Computed values

TaVSe5 (space group Pm); DFT-PBE; mean atomic volume 26.9 Å^3/atom
TiP2S6 (space group Fdd2); MACE-MPA-0 (machine-learned potential); mean atomic volume 26.7 Å^3/atom [expt.: volume = 24.13 Å³/atom (diffraction)]
MnFePtNi9 (space group Amm2), uniaxial strain ε = +1.5% along [100]; PET-OMat-S (machine-learned potential); mean atomic volume 11.5 Å^3/atom
LaAlO3 (space group P3m1); MACE-MPA-0+D3(BJ) (machine-learned potential); mean atomic volume 13.1 Å^3/atom [expt.: LaAlO3 (Pm-3m): volume = 11.11 Å³/atom (diffraction)]
niobium(IV) selenide (space group P63/mmc); DFT (LDA); mean atomic volume 20.0 Å^3/atom [expt.: volume = 21.44 Å³/atom (diffraction)]
fcc iridium (space group Fm-3m); DFT-PBEsol; mean atomic volume 14.1 Å^3/atom [expt.: volume = 14.15 Å³/atom (diffraction)]
Cs2Ga2SO3 (space group R-3m); DFT-PBE; mean atomic volume 22.9 Å^3/atom
Bi3SbTe6 (space group Pm); PBE+D3(BJ); mean atomic volume 33.2 Å^3/atom